First-principles data

- NaBH4S4 (space group Cc): r²SCAN ρ 1.55 g/cm3, cohesive energy 3.31 eV/atom
- GdBi2O4F (space group P4/mmm): r²SCAN ρ 8.69 g/cm3, energy above the convex hull of competing phases 40 meV atom⁻¹, cohesive energy 4.91 eV/atom
- Cs4MoO4(O2) (space group C2): HSE06 theoretical energy band gap 2.53 eV
- TiFe (space group P4mm): r²SCAN theoretical energy band gap 0.00 eV; vs experiment: TiFe (CsCl type, Pm-3m): band gap = 0 eV (a metal, no gap)
- LuCoGa5 (space group P4/mmm): r²SCAN ρ 8.45 g/cm3, energy above the convex hull of competing phases -24 meV atom⁻¹, cohesive energy 3.75 eV/atom, electronic DOS g(EF) 0.25 per eV per atom
- EuPdAl2 (space group Cmcm): r²SCAN magnetic moment 1.79 Bohr magnetons per atom
- K2PtCl6-type Rb2TiCl6: r2SCAN+rVV10 elastic shear modulus 10 GPa, modulus of elasticity in tension 26 GPa
- Ba2LuNbO6 (space group C2/m), gap: HSE06, wavelength: 589, thickness: 500: an independent-particle absorption spectrum (r2SCAN, shifted to HSE06's gap) νd 30.4
- ordered GeAs0.5P1.5 (space group Pnma): HSE06 with spin-orbit coupling offset of the lowest direct bandgap above the fundamental bandgap (HSE06 hybrid functional with spin–orbit interaction) 0.08 eV, HSE06 energy gap without minus with spin-orbit interaction 0.02 eV
- CsFeF3 (space group Imm2): PBE volume 19.1 Å³/atom; vs experiment: CsFeF3 (P63/mmc): volume = 16.31 Å³/atom (diffraction)
- Rb4ScCr2F12 (space group I41md): HSE06 theoretical energy band gap 3.84 eV
- LaAsO4 (space group I41/a): r²SCAN ρ 5.77 g/cm3, energy above the convex hull of competing phases 8 meV atom⁻¹, cohesive energy 5.63 eV/atom
- MnB2O4 (space group P21): r2SCAN+U ρ 3.79 g/cm3, energy above the convex hull of competing phases 22 meV atom⁻¹
- Cs3SbS4 (space group I-43m): HSE06 theoretical smallest valence-to-conduction band separation at the same k-point 3.46 eV
- Sr2VO3Cl (space group P4/nmm): r²SCAN (remark: the magnetic order is undecided) largest atom-resolved magnetic moment 1.46 μ_B, Js 0.00 T, Fermi-level spin polarization magnitude 0.0 %, energy of the lowest non-ferromagnetic order relative to the ferromagnetic state -1 meV per magnetic atom
- CsRbTe (space group F-43m): PBE magnetic moment 0.00 Bohr magnetons per atom
- Cs2AgCuO4 (space group Amm2): r2SCAN+rVV10 ρ 4.63 g/cm3, energy above the convex hull of competing phases 10 meV atom⁻¹, cohesive energy 3.50 eV/atom
- Cs2Zn3S4 (space group P42/mcm): HSE06 magnetic moment 0.00 Bohr magnetons per atom
- Co2Be2Si (space group I4/mmm): r²SCAN bulk modulus B0 208 GPa
- GdRe4GeB (space group Cmmm): r²SCAN E_f -0.26 eV/atom
- orthorhombic ZnGeN2 (space group Pna21): r2SCANh volume 11.3 Å³/atom; vs experiment: volume = 11.40 Å³/atom (diffraction)
- ordered CuGa0.5Al0.5Se2 (space group Pc): r2SCAN with spin-orbit coupling valence-band-edge spin splitting calculated with r²SCAN 3 meV, αR (VBM, r2SCAN) 0.15 eV Å, uniaxial share of the spin texture around the valence band maximum, calculated with r2SCAN 54 %, r²SCAN-calculated overall uniaxial share of spin polarisation at the valence band edge 53 %, CBM spin splitting (r2SCAN) 0.000 meV
- Sr2ScRuO6 (space group C2/m): PBEsol W (frontier d-orbital bandwidth) 1.33 eV, largest hopping integral in the frontier d bands 0.143 eV, on-site energy spread within the frontier d manifold 0.01 eV
- NiAs-type TiS, NSP calculation: PBE theoretical energy band gap 0.00 eV
- Ta2Si (space group Pnma): PBE magnetic moment 0.00 Bohr magnetons per atom
- Li2FeBO4 (space group I212121): r2SCAN+U magnetic moment 0.00 Bohr magnetons per atom
- nitronium nitrate (N2O5): r2SCAN+rVV10 theoretical energy band gap 1.64 eV
- Sr4Fe3O10 (space group I4/mmm): r²SCAN E_f -2.39 eV/atom
- Mn2P (space group Pnma): r²SCAN (remark: the magnetic order is undecided) magnetic moment 1.70 Bohr magnetons per atom
- SrUF6 (space group P42/m): r2SCAN+rVV10 largest atom-resolved magnetic moment 1.66 μ_B, Js 0.00 T, energy of the lowest non-ferromagnetic order relative to the ferromagnetic state -1 meV per magnetic atom
- Cs2Se (space group P4/nmm): HSE06 theoretical smallest valence-to-conduction band separation at the same k-point 2.81 eV
- zinc-blende GaSb: HSE06 theoretical energy band gap 0.77 eV; vs experiment: band gap = 0.81 eV (zinc blende, 0 K, temperature-dependent photoluminescence)